DFT results

[GGA-PBE] NbCu3Se3S (R3m), (11-20)-plane biaxial strain: +2%: volume = 23.5 Å³ per atom
[GGA-PBEsol] TaInSr2O6 (C2/m), (100)-plane biaxial strain: +2%: volume = 13.7 Å³ per atom [experimental value: unstrained TaInSr2O6 (C2/m): volume 13.61 Å³/atom (diffraction)]
[PET-MAD-S 1.6 (machine-learned potential)] PbSrBa2O (P4/mmm), (001)-plane biaxial strain: +1.2%: volume = 31.7 Å³ per atom
[PET-OMat-S (machine-learned potential)] Nb2Ta3TiC3 (Cm), (001)-plane biaxial strain: +2%: volume = 14.3 Å³ per atom